Calculated properties

HSE06+D3 predicts that alpha-MnMoO4 (C2/m) (remark: D3 may have made this false) has a V/N of 14.0 A^3/atom. In the lab, MnMoO4 (C2/m) shows a volume of 14.23 Å³/atom (diffraction).

PET-OMat (a learned potential that was trained on PBE), at its own relaxed structure and not DFT's gives A15 Mo3Ga a formation energy of -0.14 eV/atom. Experimentally, it has a formation enthalpy of -66.4 kJ/mol (powder, high-temperature direct synthesis calorimetry).

B3LYP gives rock-salt CaTe (Fm-3m) (on the r2SCAN+rVV10 structure) a calculated electronic band gap of 2.81 eV. As measured, it has an optical gap of 4.1 eV.

rev-vdW-DF2 gives filled skutterudite PrRu4P12 a bulk modulus of 166 GPa. Measurements on PrRu4P12 (Im-3) find a bulk modulus of 207 GPa (give or take 12, at room temperature, by x-ray diffraction under pressure, on a powder).

revPBE+D3 gives Nb4AlC3 MAX phase a shear modulus of a randomly oriented polycrystal of 164 GPa, a Young's modulus of a randomly oriented polycrystal of 399 GPa, a polycrystalline Poisson's ratio ν of 0.220, a single-crystal elastic constant C11 of 457 GPa, a single-crystal elastic constant C12 of 134 GPa and a single-crystal elastic constant C13 of 146 GPa. When Nb4AlC3 (P63/mmc) is measured, the shear modulus is 127 GPa, the Young's modulus is 306 GPa and the Poisson's ratio is 0.2 (413 MAX phase).

r²SCAN+D4 predicts that monoclinic germanium phosphide (C2/m) has a formation energy of -0.02 eV/atom. Experiment gives it a formation enthalpy of -0.126 eV per atom (give or take 0.016, relative to white phosphorus, at 298 K, from the dissociation pressure).

vdW-DF2 gives chromite (FeCr2O4) a single-crystal elastic constant C33 of 203 GPa, a single-crystal elastic constant C44 of 84.6 GPa and a single-crystal elastic constant C66 of 84.6 GPa. When it is measured, the C44 is 116.7 GPa (chromite, single crystal, 298 K).

HSE predicts that LaV2Al20 (Fd-3m) has a formation energy of -0.25 eV/atom.

r²SCAN gives zinc blende boron arsenide a formation energy of -0.10 eV/atom.

B3LYP gives K2Mn(SO4)2·2H2O (P-1) a V/N of 12.5 A^3/atom. As measured, it has a volume of 11.94 Å³/atom (diffraction).

BEEF-vdW predicts that β-silver iodide has a bulk modulus of 21 GPa. When it is measured, the bulk modulus is 24 GPa (β).

PET-OMat, Reuss's bound at 300 K, on a structure that the potential relaxed and DFT didn't gives perovskite KNiF3 (Pm-3m) a bulk modulus of 69 GPa. When it is measured, the bulk modulus is 83.41 GPa (perovskite, 298 K, isothermal, ultrasonic pulse).